First-principles data

According to PET-OMAD-S (machine-learned potential), orthorhombic ZnMgCd6S6Se2 (Fmm2, #42) has a mean atomic volume of 24.5 Å³ per atom. According to r2SCAN, tetragonal Nb2BaNaO6 (P4/mmm, #123) has a ΔH_f of -2.93 eV atom⁻¹. According to HSE06+D3(BJ), Be at the Sb position in rhombohedral Sb2Te3 (substitution level 1/14) has a substitution energy E_sub of 0.42 eV. According to r2SCAN, Zr2MoO6 (C2/m) has a max. atomic spin moment m_s of 1.740 μB. At the optB88-vdW level, the (11-20) surface of CaZnSbH (R-3m) (8.6 Å film) shows an E_vac − E_CBM of 2.88 eV. At the r2SCAN level, Al at the Fe position in β-FeB4O7 (substitution level 1/4) (remark: doubtful: the run may have ended in a false, metastable or unconverged electronic or spin state) shows a substitution energy E_sub of -1.51 eV. According to r2SCAN, the (110) surface of LiGaO2 (I-42d) (4.7 Å film) has a theoretical minimum vertical band gap of 3.163 eV. Experimentally, bulk LiGaO2 (Pna21) has a band gap of 5.6 eV (powder, optical band gap). At the HISS level, the tetragonal AgTbTe2 (100) surface (P-421m, #113) (6.9 Å slab) (remark: not the ground state) shows a magnetic moment of 1.50 μ_B/atom. According to N12, a (100) film of Nb2CuO6 (~11 Å thick, indexed on the ordered crystal's axes, outermost O replaced by Se) has a work function φ of 5.10 eV. At the r2SCAN+SOC level, L12 Pd3Ti (Pm-3m, #221) shows a N(E) within ~0.4 eV of E_F of 0.773 states/eV per atom. According to r2SCAN, triclinic In3N2P (P1, #1) has a cell length a of 3.729 angstrom, a lattice parameter b of 6.137 angstrom and a lattice parameter c of 9.938 angstrom. According to LDA, the hexagonal InZnSc (10-10) surface (P-62m, #189) (19.7 Å slab) has a N(E) within ~0.2 eV of E_F of 0.772 states/eV per atom. According to optB86b-vdW, Pb at the In position (site 1 of 5) in triclinic Ga3In5P8 (P1, #1) (substitution level 1/10) (remark: doubtful: it includes the strain energy of another functional's geometry) has a substitution energy E_sub of 1.58 eV. According to PET-OMAD-S (machine-learned potential), the rhombohedral Au2MgCa (11-20) surface (R-3m, #166) (4.7 Å slab) has a surface energy per unit area of 0.74 J/m2. At the AM05 level, O at the Cl position in PbFCl-type CaHCl (P4/nmm, #129) (substitution level 1/16) shows a net spin magnetization integrated over the cell of 1 μB and a max. atomic spin moment m_s of 0.752 μB. At the PBEsol level, Y2InN (Cmcm) shows an incompressibility of 92 GPa. According to SevenNet-l3i5 (machine-learned potential), Pt at the Rh position (4-fold site) in tetragonal Al4CuRh3La2 (P-4m2, #115) (substitution level 1/12) has a substitution energy E_sub of -0.65 eV. According to HSE06, the tetragonal ZnPt2MgSr (100) surface (I-4m2, #119) (8.3 Å slab) has a theoretical band gap of 0.00 eV. According to vdW-DF, the (110) surface of Sr2Sn2Bi (Cmmm) (8.7 Å film) has a work function φ of 2.75 eV. According to HSE06, Hf substituting for Nb (site 1 of 2) in monoclinic Nb6C5 (C2/m) (1 in 18) has a N(E) within ~0.4 eV of E_F of 0.269 states/eV per atom. According to r2SCAN, the orthorhombic SrLiAs (010) surface (Pnma, #62) (6.7 Å slab) has an ionization potential of 3.33 eV. According to TM, a neutral In monovacancy (site 2 of 3) in orthorhombic AlIn6Sb7 (Imm2, #44) (28-atom simulation cell, with respect to the elemental phases) (remark: doubtful: it includes the strain energy of another functional's geometry) has a formation energy of 2.35 eV. According to PET-OMat-S (machine-learned potential), orthorhombic B8P6SbAs (Amm2, #38) has a ΔH_f of -0.22 eV atom⁻¹. According to HSE06, Se substituting for S in Rb2Zn3S4 (Ibam) (1 in 16) has a cell length a of 5.819 angstrom, a lattice parameter b of 11.19 angstrom, a lattice parameter c of 13.70 angstrom, an average bond length at the dopant site (3 nearest neighbors) of 2.494 angstrom and a change in average atomic volume of 0.847 %. According to SOGGA, a neutral Ru monovacancy in rhombohedral Ga2RuCa (R-3m, #166) (32-atom simulation cell, with respect to the elemental phases) (remark: doubtful: it includes the strain energy of another functional's geometry) has a formation energy of 0.66 eV. According to r2SCAN, Pd at the Ni position (site 3 of 3) in rhombohedral Ni3PtO6 (R3, #146) (substitution level 1/12) has a theoretical E_gap (HOMO-LUMO) of 0.000 eV. At the r2SCAN level, the tetragonal Sn6Pd4La (001) surface (I-42m, #121) (10.0 Å slab) shows a work function φ of 4.49 eV. According to PBEsol+SOC, the hexagonal Al3Cr (0001) surface (P63/mmc, #194) (6.8 Å slab) has a work function φ of 4.51 eV. According to PBEsol, tetragonal PtCa2SrBa (P4/mmm, #123) has a N(E) within ~0.4 eV of E_F of 0.820 states/eV per atom. At the HSE06 level, the (11-20) surface of Ba2AuN (R-3m) (14.0 Å film) shows an E_vac − E_CBM of 1.90 eV. At the vdW-DF-C09 level, orthorhombic CdZnLi2Rb2Se4 (C222, #21) shows a directional harmonic mean hole mass ⟨1/m_h*⟩⁻¹ of 0.499 mₑ and a mixing energy relative to RbLiZnSe2 and RbLiCdSe2 in the I-4m2 structure of -1.715 meV per atom. At the HSE06 level, Ge at the Si position in tetragonal Ba3SiO5 (I4/mcm, #140) (substitution level 1/8) shows a theoretical largest energy gap near the Fermi level of 5.025 eV and a theoretical E_gap (HOMO-LUMO) of 5.025 eV.